First-principles data

According to HSE06, LiSr4B3N6 (space group #229) has an average volume per atom of 14.7 Å³/atom. When LiSr4B3N6 (Im-3m) is measured, the volume is 14.80 Å³/atom (diffraction).

According to r2SCANh, Y16MnGa15O48 (space group P1) has an average volume per atom of 11.0 Å³/atom.

At the r²SCAN level, CoAl3 (space group #63) (spin-paired calculation) shows an average volume per atom of 13.5 Å³/atom.

According to r²SCAN, ordered Cu3Ta0.2Nb0.8S4 (space group #160) has an average volume per atom of 20.6 Å³/atom.

At the r²SCAN level, La2Os3Rh (space group #194) shows an average volume per atom of 19.2 Å³/atom.

At the r²SCAN level, CuAlSi2P4 (space group P-42m) shows an average volume per atom of 18.4 Å³/atom.

According to r2SCAN+rVV10, Nb2O5 (diniobium pentoxide) (space group #12) has an average volume per atom of 15.5 Å³/atom. In experiments on Nb2O5 (C2/c), the volume is 11.91 Å³/atom (diffraction).

At the r²SCAN level, TlScGeS4 (space group #4) shows an average volume per atom of 24.0 Å³/atom.

According to r²SCAN, Sc6Hf4C8Bi (space group #10) has an average volume per atom of 15.5 Å³/atom.

According to r²SCAN, Ti30WMo6N39 (space group #143) has an average volume per atom of 9.7 Å³/atom.

According to r2SCAN+rVV10, Te (tellurium) (space group #58) has an average volume per atom of 37.0 Å³/atom. In the lab, Te (P3121) shows a volume of 33.99 Å³/atom (diffraction).

According to r²SCAN, TaZnAl2 (space group #123) has an average volume per atom of 15.6 Å³/atom.

According to PBEsol, Al7Zr18N12 (space group #51) has an average volume per atom of 14.3 Å³/atom.

According to r²SCAN, CaTbTl2 (space group #123) has an average volume per atom of 27.7 Å³/atom.

At the r²SCAN level, Cs2NaYH6 (space group #225) shows an average volume per atom of 19.8 Å³/atom.

At the r²SCAN level, MoTeO6 (space group #2) shows an average volume per atom of 12.1 Å³/atom.

According to r²SCAN, SrHf8C2N8 (space group P2/m) has an average volume per atom of 13.4 Å³/atom.

According to PBEsol, Ta7Al (space group Im-3m) has an average volume per atom of 17.4 Å³/atom.

According to HSE06, BiTaO4 (bismuth orthotantalate) (space group #15) has an average volume per atom of 13.9 Å³/atom. As measured, BiTaO4 (Pnna) has a volume of 13.72 Å³/atom (diffraction).

According to r2SCAN+rVV10, ordered Ba1.5Sr0.5C3 (space group #4) has an average volume per atom of 22.2 Å³/atom.

At the r2SCAN+rVV10 level, CdSnAs2 (cadmium tin diarsenide) (space group #160) shows an average volume per atom of 28.2 Å³/atom.

According to r2SCAN+rVV10, SnGe2S6 (space group #43) has an average volume per atom of 26.5 Å³/atom.

According to r²SCAN, Hg3S2F2 (space group #199) has an average volume per atom of 19.6 Å³/atom. In the lab, it shows a volume of 19.26 Å³/atom (diffraction).

At the r²SCAN level, TiGe (space group #141) shows an average volume per atom of 16.0 Å³/atom.

At the r2SCAN+rVV10 level, SrBi2O4 (space group #62) shows an average volume per atom of 16.3 Å³/atom.

At the r2SCAN+rVV10 level, Th2ScBi2Se (space group #164) shows an average volume per atom of 28.8 Å³/atom.

According to r²SCAN, Zr4Si4As2SeS (space group P4mm) has an average volume per atom of 18.0 Å³/atom.

According to r²SCAN, Cu2PdPtO4 (space group #58) has an average volume per atom of 11.7 Å³/atom.

According to r²SCAN, B6N5 (space group C2/m) has an average volume per atom of 9.7 Å³/atom.

According to r2SCAN+rVV10, CdZn2Sn3N6 (space group #7) has an average volume per atom of 14.0 Å³/atom.

At the r²SCAN level, RhPt5Ge2 (space group #97) shows an average volume per atom of 15.0 Å³/atom.

At the r²SCAN level, Na2CuVO4 (space group #31) shows an average volume per atom of 13.2 Å³/atom.